Calculated properties

TiNb2Si2 [P4/mbm]; r2SCAN; 300 K lattice-scattering resistivity in the basal plane: 34.06 uOhm cm; ρ_c (phonon-limited, 300 K): 20.55 uOhm cm; electron-phonon interaction constant lambda: 0.156; electronic mean free path at T = 300 K: 12.47 nm
NbMo5PtAg [Pmm2]; HSE12s+SOC; N(E) within ~0.2 eV of E_F: 0.755 states/eV per atom
magnesium silicide [Fm-3m], +1% biaxial strain parallel to (001); LDA; mean atomic volume: 20.8 A^3/atom; vs measured: unstrained Mg2Si (Fm-3m): volume 21.22 Å³/atom (diffraction)
Ga5NP3As [Imm2]; PBEsol; softest optical mode frequency at q = 0 (negative if unstable): 65.11 cm⁻¹; mean κ_lat (T = 300 K): 16.53 W/m-K; lattice thermal conductivity (κ_xx + κ_yy + κ_zz)/3 at 300 K with one isotope per element: 16.84 W/m-K
silver carbonate [P2_1/m], +1.5% biaxial strain parallel to (010); HSE06; calculated minimum vertical band gap: 2.856 eV; E_strain: 1.149 meV/atom; mean in-plane normal stress in the tension-positive convention: 0.882 GPa
AgAlSe2 [P3m1], +0.5% uniaxial strain along [1-100]; r2SCAN; E_strain: 0.121 meV/atom; longitudinal stress in uniaxial tension (+) or compression (−): 0.400 GPa
BaCaMo2N2 [P-4m2]; PBEsol; B_0: 101 GPa
Al3Ga2Sb2As3 [Cm], biaxially strained by +1% in the (001) plane, cell otherwise fixed; HSE06; average nearest-neighbour interatomic distance: 2.514 Å; minimum first-shell distance around Ga: 2.476 Å; longest center-to-vertex distance in the Ga coordination polyhedron: 2.643 Å
rock salt hafnium nitride [Fm-3m], -2.4% [111] uniaxial strain; OFR2; mean atomic volume: 11.3 A^3/atom; vs measured: unstrained HfN (Fm-3m): volume 11.53 Å³/atom (diffraction)
MoPt5 [Cmmm]; r2SCAN; mean atomic volume: 15.3 A^3/atom
In7NP3As3 [R3m]; MS0; calculated E_gap: 0.00 eV
TiCrN2 [P4/mmm]; MACE-MPA-0 (machine-learned potential); frequency of the highest optical mode at Γ in the computed cell: 418.9 cm⁻¹
Pt5Ag [P4/mmm]; LDA+SOC (remark: doubtful: it includes the strain energy of another functional's geometry); ΔE_f: 0.03 eV per atom
Bi2AlGaO6 [Cm]; HSE06; average nearest-neighbor distance around Ga (CN = 5): 1.935 Å; average nearest-neighbor distance around Al (CN = 5): 1.870 Å
Ta3Mo [Cmmm]; HSE06; calculated E_gap: 0.00 eV
Sc3GaAlN5 [R3m], +3% [0001] uniaxial strain; PBEsol; softest optical mode frequency at q = 0 (negative if unstable): 55.98 cm⁻¹; mean clamped-ion dielectric constant: 6.477; direction-averaged n(0): 2.545; optical anisotropy Δn (n_e − n_o): -0.068